Computed values

Crystal & Symmetry & Case & Functional & Remark & Result & observed \\
\hline
WTaS$_{4}$ & Pm & in the unit cell of WReS$_{4}$ & PBE+D3(BJ) & - & nearest-neighbor distance averaged over all atoms 2.430 Å; mean bond length between the Ta site and its 8 nearest neighbours 2.633 Å & - \\
cubic perovskite BaTiO$_{3}$ & - & biaxial ε$_{∥}$ = +2%, (111) plane & r2SCANh & - & calculated E$_{g}$^dir 2.795 eV & unstrained BaTiO3 (Pm-3m): band gap = 3.41 eV (thermal gap from high-temperature equilibrium conductivity (above 600 C), conductivity minimum vs PO2) \\
B2 RuGa & - & - & PBEsol & - & ΔH$_{f}$ -0.30 eV per atom & formation enthalpy = -0.3669 eV/atom (powder, high-temperature direct synthesis calorimetry) \\
LuIn$_{3}$ & Pm$\bar{3}$m & - & PBE & doubtful & mean carrier speed at the Fermi energy 7.764 10⁵ m/s & - \\
Ta$_{3}$VO$_{10}$ & Pm & biaxial ε$_{∥}$ = +0.75%, (100) plane & PBEsol & - & calculated E$_{gap}$ 1.44 eV & - \\
Sn$_{4}$Ge$_{3}$Si$_{5}$ & Cm & - & PBEsol & - & distance from germanium to the closest atom in its first coordination shell 2.412 Å; longest center-to-vertex distance in the Ge coordination polyhedron 2.667 Å & - \\
ZrMoSi$_{4}$ & Cmme & - & PBE & - & mean atomic volume 15.1 Å3/atom & - \\
TaNbTiN$_{3}$ & P$\bar{6}$m2 & -1% [11$\bar{2}$0] uniaxial strain & PBEsol & - & density of states within about 0.4 eV of the Fermi energy 0.355 states/eV per atom & - \\
FeZnPBr & Pm & +1.6% biaxial strain in the (100) plane, other dimensions held & PBE & - & nearest-neighbor distance averaged over all atoms 2.465 Å; distance from phosphorus to the closest atom in its first coordination shell 2.313 Å; longest center-to-vertex distance in the P coordination polyhedron 2.527 Å & - \\
HfTi$_{5}$N$_{6}$ & C2/m & - & RPBE & - & mean atomic volume 10.2 Å3/atom & - \\
Nd$_{2}$Co$_{4}$Ni$_{3}$C$_{3}$ & P6/mmm & - & PBE & - & mean atomic volume 11.8 Å3/atom & - \\
hexagonal K$_{3}$Bi & P6$_{3}$/mmc & - & PET-OMAD-S (machine-learned potential) & - & stiffness matrix element C44 4.65 GPa; Hill-averaged Poisson ratio 0.252; longitudinal sound velocity v$_{l}$ (polycrystalline) 2.474 km/s; isotropic aggregate V$_{S}$ 1.424 km/s; θ$_{D}$ from the mean sound velocity 133.3 K & - \\
NbWO4 & Cmmm & +1% biaxial strain in the (001) plane & PBE & - & mean atomic volume 11.8 Å3/atom & - \\
In2ScAlN4 & Cm & - & PET-OMat-S (machine-learned potential) & - & mean atomic volume 14.2 Å3/atom & - \\
Lu$_{3}$In$_{2}$N$_{5}$ & C2/m & - & PBEsol & - & electron effective mass 0.34 m₀ & - \\
ilmenite-type MnSnO$_{3}$ & - & biaxial ε$_{∥}$ = -1.5%, (0001) plane & PBE & - & lattice constant a 5.338 Å; cell parameter along the c axis 14.88 Å; crystal density 6.016 g/cm³; nearest-neighbor distance averaged over all atoms 2.072 Å; distance from tin to the closest atom in its first coordination shell 2.063 Å; longest center-to-vertex distance in the Sn coordination polyhedron 2.150 Å & unstrained MnSnO3 (R-3): a = 5.359, c = 14.505 Å (diffraction) \\
ordered In$_{0.5}$Ga$_{0.5}$Se$_{0.75}$Te$_{0.25}$ & P3m1 & - & PBE+D3(BJ) & doubtful: the gap is so narrow that the bands may be inverted & harmonic mean of the directional hole effective masses 0.088 m₀ & - \\
Al$_{3}$PAs$_{2}$ & P3m1 & - & MACE-MPA-0 (machine-learned potential) & without LO-TO splitting & maximum zone-center phonon frequency (no LO-TO splitting) 407 1/cm & - \\
ScGa2BP4 & Pm & at 4 GPa & PBE & - & harmonic mean of the directional hole effective masses 0.640 m₀ & - \\
ordered In$_{0.5}$Al$_{0.5}$SnO$_{3}$ & R3 & biaxial ε$_{∥}$ = +1%, (0001) plane & LDA & - & harmonic mean of the directional hole effective masses 2.174 m₀ & - \\
RhIrO$_{4}$ & Cmmm & biaxial ε$_{∥}$ = +1%, (100) plane & PBE & - & lattice constant a 6.359 Å; b-axis length 6.509 Å; cell parameter along the c axis 3.183 Å; crystal density 9.053 g/cm³; nearest-neighbor distance averaged over all atoms 1.981 Å; distance from iridium to the closest atom in its first coordination shell 1.947 Å & - \\
SnZrO$_{3}$ & P4mm & - & PBE & - & ΔH$_{f}$ -2.42 eV per atom & - \\
Ge2As2STe4 & R3m & - & rev-vdW-DF2 & - & ΔH$_{f}$ -0.08 eV per atom & - \\
Bi-IV & - & biaxial ε$_{∥}$ = -0.5%, (001) plane & PBE & - & lattice constant a 11.51 Å; b-axis length 6.768 Å; cell parameter along the c axis 6.660 Å; crystal density 10.70 g/cm³; nearest-neighbor distance averaged over all atoms 3.322 Å; distance from bismuth to the closest atom in its first coordination shell 3.290 Å & Bi (Cmce): a = 4.53, c = 4.87 Å (film, 1 layer, 295 K, STM, on the paper's own axes); unstrained Bi (phase not stated): density = 9.8 g/cm³ (solid phase) \\